[MACE-MPA-0 (machine-learned potential)] Pd2BaPAs (#123): mean atomic volume = 21.9 A^3/atom
[PBE+D3(BJ)] β-GaSe (#194): mean atomic volume = 24.5 A^3/atom [experiment: volume = 24.13 Å³/atom (diffraction)]
[PET-MAD-S 1.6 (machine-learned potential)] Nb3Ta2ZrN6 (#8), +1.5% [001] uniaxial strain: mean atomic volume = 11.0 A^3/atom
[LDA] LiAgH2 (Pmn21): mean atomic volume = 9.6 A^3/atom
[r2SCAN] rock-salt ScSb (Fm-3m): mean atomic volume = 25.5 A^3/atom [experiment: volume = 25.05 Å³/atom (diffraction)]
[MACE-MPA-0 (machine-learned potential)] ordered Mg0.25Cd0.25Zn0.5O (#156), biaxial ε∥ = -2.25%, (0001) plane: mean atomic volume = 13.1 A^3/atom
[optB88-vdW] SnO (Pmn21): mean atomic volume = 20.3 A^3/atom [experiment: SnO (P4/nmm): volume = 17.48 Å³/atom (diffraction)]
[PET-OMat-S (machine-learned potential)] TaTiNb2O8 (#8): mean atomic volume = 13.6 A^3/atom
[SevenNet-0 (machine-learned potential)] Ge3C (C2/m): mean atomic volume = 17.4 A^3/atom
[PBE] rock-salt YAs (Fm-3m): mean atomic volume = 24.7 A^3/atom [experiment: volume = 24.21 Å³/atom (diffraction)]
[SevenNet-l3i5 (machine-learned potential)] marcasite-type RuAs2: mean atomic volume = 17.3 A^3/atom [experiment: volume = 16.61 Å³/atom (diffraction)]
[r2SCAN] SnGe3 (P-4m2), +2% biaxial strain in the (100) plane: mean atomic volume = 26.6 A^3/atom
[TPSS] Pb6S5Se (C2/m): mean atomic volume = 27.1 A^3/atom
[PBE] NbTiZrN3 (#44), -0.75% [100] uniaxial strain: mean atomic volume = 10.8 A^3/atom
[PBE] rock-salt SrO (Fm-3m): mean atomic volume = 17.6 A^3/atom [experiment: volume = 17.18 Å³/atom (diffraction)]
[Vashishta (force field)] SiO2 (#19): mean atomic volume = 13.5 A^3/atom [experiment: volume = 15.57 Å³/atom (diffraction)]
[PBEsol] TiZrHfN3 (#156), biaxial ε∥ = +3%, (0001) plane: mean atomic volume = 11.2 A^3/atom
[optB88-vdW] ordered W0.5Mo0.5Se0.25Te1.75 (#156), biaxial ε∥ = -3%, (0001) plane: mean atomic volume = 25.3 A^3/atom
[PBEsol] Nb2MnO6 (#136), -1.6% [110] uniaxial strain: mean atomic volume = 11.4 A^3/atom [experiment: unstrained Nb2MnO6 (Pbcn): volume = 11.73 Å³/atom (diffraction)]
[rev-vdW-DF2] TeCrO6 (#38): mean atomic volume = 13.4 A^3/atom
[PBEsol] rock salt GeSe: mean atomic volume = 21.5 A^3/atom [experiment: GeSe (Pnma): volume = 22.57 Å³/atom (diffraction)]
[LDA] NbTa2HfC4 (#8), biaxial ε∥ = -1.5%, (001) plane: mean atomic volume = 10.8 A^3/atom
[PBEsol] MgSiN2 (R-3m): mean atomic volume = 8.5 A^3/atom
[LDA] SnCuAg2 (#25), -0.5% [001] uniaxial strain: mean atomic volume = 16.5 A^3/atom
[PBE+D3(BJ)] VAlAs2I2 (#8), -3% [010] uniaxial strain: mean atomic volume = 25.3 A^3/atom
[SevenNet-0 (machine-learned potential)] Co2FeMoP2 (#189): mean atomic volume = 11.6 A^3/atom
[PBE+D3(BJ)] ReW3S8 (#187), under 1.5 GPa: mean atomic volume = 16.8 A^3/atom
[SevenNet-l3i5 (machine-learned potential)] Mg2SSe (P-4m2), +1.6% uniaxial strain along [001]: mean atomic volume = 25.1 A^3/atom
[PET-OMat-S (machine-learned potential)] ordered In1.5Ga0.5O3 (#146), biaxial ε∥ = +0.75%, (0001) plane: mean atomic volume = 12.5 A^3/atom
[TPSS] Lu2O3 (R-3c) (remark: doubtful: the result may have an error that comes from the set-up or the analysis): mean atomic volume = 12.8 A^3/atom [experiment: Lu2O3 (I213): volume = 13.94 Å³/atom (diffraction)]
[PBE] MgZnNI (R3m), at 12 GPa: mean atomic volume = 15.3 A^3/atom
[PBEsol] Zr2Pb3S7 (#139): mean atomic volume = 24.4 A^3/atom